First-principles data

revPBE0 predicts that N replacing S (N_{S}) (site 2 of 3) in Li3PS4 (lithium thiophosphate) (space group Pmn21) (1 in 16) (remark: doubtful) has a calculated maximum bandgap in the neighbourhood of the Fermi energy of 2.346 eV.

r2SCAN meta-GGA predicts that a neutral vacancy on the Sc sublattice (V_{Sc}) in Sc2CrSbO8 (space group Cmmm) (24-atom cell) (remark: doubtful) has a calculated maximum bandgap in the neighbourhood of the Fermi energy of 0.457 eV and a calculated energy separation between the highest filled and lowest empty states of 0.000 eV.

HSE06 hybrid DFT predicts that Na4Zr2Ge4SO13 (space group P1) has a calculated maximum bandgap in the neighbourhood of the Fermi energy of 4.962 eV and a calculated energy separation between the highest filled and lowest empty states of 4.962 eV.

r2SCAN meta-GGA gives Cd3ZnS3Te (space group R3m) a calculated maximum bandgap in the neighbourhood of the Fermi energy of 1.216 eV and a calculated energy separation between the highest filled and lowest empty states of 1.216 eV.

r2SCAN meta-GGA predicts that O substituting for F in LiScF4 (space group I41/a) (1 in 16) has a calculated maximum bandgap in the neighbourhood of the Fermi energy of 3.483 eV and a calculated energy separation between the highest filled and lowest empty states of 2.428 eV.

vdW-DF-cx gives Mn replacing Mg (Mn_{Mg}) (site 1 of 2) in Mg2SiO4 (magnesium orthosilicate) (space group P-3m1) (1 in 12) a calculated maximum bandgap in the neighbourhood of the Fermi energy of 2.733 eV and a calculated energy separation between the highest filled and lowest empty states of 2.733 eV. Measurements on undoped Mg2SiO4 (forsterite, Pnma) find a band gap of 7.8 eV.

DFT-LDA predicts that W replacing vanadium (W_{V}) in scheelite-type yttrium orthovanadate (1 in 4) has a calculated maximum bandgap in the neighbourhood of the Fermi energy of 2.826 eV and a calculated energy separation between the highest filled and lowest empty states of 0.000 eV. When undoped YVO4 (I41/amd) is measured, the optical gap is 4.0 eV (approximate absorption edge).

r2SCAN meta-GGA predicts that a neutral Ga antisite on the In site (Ga_{In}) (site 1 of 2) in In2GaAl3Sb6 (indium gallium aluminum antimonide) (space group Pm) (24-atom cell) has a calculated maximum bandgap in the neighbourhood of the Fermi energy of 0.650 eV and a calculated energy separation between the highest filled and lowest empty states of 0.650 eV.

HSE06 hybrid DFT predicts that N replacing O (N_{O}) (2-fold site) in SrAl2Ge2O8 (space group P-3) (1 in 24) (remark: doubtful) has a calculated maximum bandgap in the neighbourhood of the Fermi energy of 2.173 eV.

GW (G₀W₀@r²SCAN) gives GaAl2P3 (gallium aluminum phosphide) (space group P63mc) a calculated maximum bandgap in the neighbourhood of the Fermi energy of 2.386 eV and a calculated energy separation between the highest filled and lowest empty states of 2.386 eV.

evGW0@r²SCAN gives Br replacing Cl (Br_{Cl}) in CaYO2Cl (space group C2/m) (1 in 6) a calculated maximum bandgap in the neighbourhood of the Fermi energy of 5.980 eV and a calculated energy separation between the highest filled and lowest empty states of 5.980 eV.

SG4 gives CsRbLi4As2 (space group Pmm2) a calculated maximum bandgap in the neighbourhood of the Fermi energy of 0.551 eV and a calculated energy separation between the highest filled and lowest empty states of 0.551 eV.

HISS gives Sb substituting for Te (6-fold site) in La2Te3MoO12 (space group Pnma) (1 in 12) (remark: doubtful) a calculated maximum bandgap in the neighbourhood of the Fermi energy of 2.187 eV.

rVV10 predicts that Cl replacing I (Cl_{I}) in NbSe2IBr (space group P-1) (1 in 6) has a calculated maximum bandgap in the neighbourhood of the Fermi energy of 0.786 eV and a calculated energy separation between the highest filled and lowest empty states of 0.786 eV.

HSE06 hybrid DFT predicts that LiH2SeI (space group Pmma) has a calculated maximum bandgap in the neighbourhood of the Fermi energy of 4.399 eV and a calculated energy separation between the highest filled and lowest empty states of 4.399 eV.

HSE06 hybrid DFT predicts that a neutral S antisite on the Pb site (S_{Pb}) (site 1 of 6) in Pb6SnS3Se4 (space group P1) (28-atom cell) has a calculated maximum bandgap in the neighbourhood of the Fermi energy of 0.561 eV and a calculated energy separation between the highest filled and lowest empty states of 0.561 eV.

EV93 predicts that Mg3V2O8 (magnesium orthovanadate) (space group Cmce) has a calculated maximum bandgap in the neighbourhood of the Fermi energy of 3.471 eV and a calculated energy separation between the highest filled and lowest empty states of 3.471 eV. When it is measured, the optical gap is 3.85 eV (fundamental absorption boundary, optical absorption).

GW (G₀W₀@r²SCAN) gives Sn replacing Si (Sn_{Si}) (site 1 of 2) in GeSi2N4 (space group P21/m) (1 in 8) a calculated maximum bandgap in the neighbourhood of the Fermi energy of 5.103 eV and a calculated energy separation between the highest filled and lowest empty states of 5.103 eV.

DFT (PBEsol) gives Ga replacing C (Ga_{C}) in eitelite Na2MgC2O6 (1 in 8) a calculated maximum bandgap in the neighbourhood of the Fermi energy of 4.366 eV and a calculated energy separation between the highest filled and lowest empty states of 0.000 eV.

revM11 predicts that Ta replacing Zn (Ta_{Zn}) in wurtzite zinc sulfide (1 in 18) (remark: doubtful) has a calculated maximum bandgap in the neighbourhood of the Fermi energy of 4.556 eV and a calculated energy separation between the highest filled and lowest empty states of 4.556 eV. Experimentally, undoped ZnS (2H, P63mc) has a band gap of 3.91 eV (2 K, gap at Gamma).

SCAN0 gives ZrW2O8 (space group Pmn21) a calculated maximum bandgap in the neighbourhood of the Fermi energy of 6.109 eV and a calculated energy separation between the highest filled and lowest empty states of 6.109 eV. Measurements on ZrW2O8 (P213) find a band gap of 4.0 eV.

r2SCAN meta-GGA predicts that a neutral vacancy on the As sublattice (V_{As}) (next to 4 In) in ordered In0.8Ga0.2As (space group I-4) (40-atom cell) has a calculated maximum bandgap in the neighbourhood of the Fermi energy of 0.749 eV and a calculated energy separation between the highest filled and lowest empty states of 0.000 eV. When In0.8Ga0.2As (alloy, zinc blende, F-43m) is measured, the band gap is 0.56 eV (film, 77 K, photoluminescence).

DFT-LDA gives a neutral Li interstitial in In2GaAl2As5 (space group Imm2) (30-atom cell) a calculated maximum bandgap in the neighbourhood of the Fermi energy of 0.461 eV and a calculated energy separation between the highest filled and lowest empty states of 0.000 eV.

DFT-LDA gives KAg3ZrSe4 (potassium silver zirconium selenide) (space group P-43m) a calculated maximum bandgap in the neighbourhood of the Fermi energy of 0.938 eV and a calculated energy separation between the highest filled and lowest empty states of 0.938 eV.